Computed values

ordered In0.5Al0.5Sb in R3m, shear strain of +6.75% between the [1-100] and [0001] directions by HSE06@PBE -> computed smallest direct gap 0.505 eV
TaPt2Se4Te2 in C2/m by PBEsol (remark: doubtful) -> lattice constant c 5.801 Å
CaCd2V2O7 in Cmc21 by PBE+U -> volume 12 Å³/atom
CoAl in R-3m, biaxial ε∥ = -1%, (0001) plane by MACE-MPA-0 (machine-learned potential) -> energy relative to the unstrained cell 2.372 meV/atom, mean in-plane stress, positive in tension -3.215 GPa
ordered Ga2S1.5Te1.5 in Immm, 4 GPa by r²SCAN+rVV10 -> computed band gap 0.0 eV
MgTl2C2 in P-3m1 by revPBE -> formation energy 1.2 eV/atom
Pr2V2O7 in Fd-3m by PBEsol -> formation energy -3.0 eV/atom
VNiGeSi in Pm by PBEsol -> mean distance from the V site to its 10 nearest neighbours 2.599 Å
Sr2HfSnO6 in Fm-3m by r²SCAN -> volume 14 Å³/atom
MgSiAs2O8 in Amm2, uniaxial [010] strain of +1% by PBEsol (remark: doubtful) -> hole mass (harmonic mean over directions) 2.781 m_e
PtAg3 in Pnnm by EAM (force field) -> volume 16 Å³/atom
WRu in P-6m2 by vdW-DF-C09 (remark: without LO-TO splitting) -> highest zone-center phonon frequency 175 cm-1
Ta3W2Ru5 in P2/m, biaxial ε∥ = -2%, (001) plane by PBE -> density of states within about 0.2 eV of the Fermi level 0.645 states/eV per atom, mean in-plane stress, positive in tension -7.569 GPa
W3ReS2Se6 in P3m1 by r²SCAN+rVV10 -> density of states within about 0.4 eV of the Fermi level 0.235 states/eV per atom
ordered Mg0.5Zn0.5Te in R-3m by PBE -> density of states within about 0.2 eV of the Fermi level 0.282 states/eV per atom, mean Fermi velocity 4.270 10⁵ m/s
NbReS2Se2 in P-6m2 by LDA -> density of states within about 0.2 eV of the Fermi level 0.716 states/eV per atom
rutile SnO2 in P42/mnm, +3.38% shear strain between [100] and [001] by HSE06@PBE -> computed band gap 2.7 eV; vs experimental value: unstrained SnO2 (rutile, P42/mnm): band gap 3.8 eV (powder, UV-vis-NIR diffuse reflectance)
NiGe2 in Cmce, biaxial ε∥ = +2%, (001) plane by PBEsol -> density of states within about 0.4 eV of the Fermi level 0.383 states/eV per atom, mean in-plane stress, positive in tension 4.732 GPa
GeO2 in I-4m2, biaxial ε∥ = +2%, (100) plane by PET-MAD-S 1.6 (machine-learned potential) -> energy relative to the unstrained cell 2.069 meV/atom, mean in-plane stress, positive in tension 0.885 GPa
PbSnCl4 in R-3m by LDA -> elastic constant C33 22.14 GPa, elastic constant C44 14.58 GPa, Poisson's ratio (Hill average) 0.342
TiSiO4 in Cmmm, +1.6% biaxial strain in the (010) plane by rigid-ion Morse (force field) -> lowest optical phonon at the zone centre (negative if imaginary) -117.4 cm⁻¹
MnSnS3 in R3 by MACE-MPA-0 (machine-learned potential) -> bulk modulus 46 GPa
HgZnSSe in P3m1 by r²SCAN -> shear modulus (Hill average) 20.46 GPa, Young's modulus (Hill average) 55.19 GPa, elastic constant C11 86.60 GPa, elastic constant C12 47.37 GPa, elastic constant C13 41.78 GPa
WSe2 in P63/mmc, fixed WS2 cell by LDA -> computed band gap 0.5 eV; vs experimental value: unstrained WSe2 (layer-type, P63/mmc): band gap 1.2 eV
LiCl in P63mc, 2 GPa by HSE06@PBE -> computed smallest direct gap 7.419 eV; vs experimental value: LiCl (NaCl structure, Fm-3m) at ambient pressure: band gap 9.4 eV
AgHg2GaS4 in Pmn21 by SevenNet-l3i5 (machine-learned potential) -> bulk modulus 53 GPa
W2N in P-31m, on the lattice of Ta2N by PBE -> mean distance to the nearest neighbour 2.131 Å, mean distance from the W site to its 3 nearest neighbours 2.161 Å
AgIn2 in R3m, +1.5% uniaxial strain along [11-20], other dimensions held by LDA (remark: doubtful) -> energy relative to the unstrained cell 0.963 meV/atom
Pb2TiTaO6 in P4/mmm, -1% uniaxial strain along [100] by PBEsol (remark: doubtful) -> largest spin moment on one atom 0.322 μB
LaLuAl2O6 in I-42m, biaxial ε∥ = +2.4%, (100) plane by HSE06 -> computed smallest direct gap 5.153 eV
Si2GeO6 in C222, biaxial ε∥ = -1%, (010) plane by r²SCAN -> lattice constant a 5.068 Å, lattice constant b 9.137 Å, lattice constant c 5.601 Å, density 2.878 g/cm³, mean distance to the nearest neighbour 1.619 Å, shortest distance from Si to its first shell of neighbours 1.601 Å
FeGeSi in Ima2, spins alternating (001) planes by PBE -> density of states within about 0.4 eV of the Fermi level 0.384 states/eV per atom, largest spin moment on one atom 1.312 μB